Calculated properties

When SnGaZn4Y6 in C2/m is calculated with BEEF-vdW, the ΔHf is -0.5 eV per atom.

When Nb3Si2 in P4/mbm is calculated with rMS-RPBEl, the D(E) averaged from about 0.2 eV below to about 0.2 eV above EF is 0.632 states/eV per atom.

We ran mBEEF on V2CSn MAX phase and found that its theoretical bandgap energy is 0.0 eV.

We ran AM05 on delafossite AlCuO2 in R-3m and found that its mean atomic volume is 10 Å3/atom. Measurements on AlCuO2 (R-3m) find a volume of 10.04 Å³/atom (diffraction).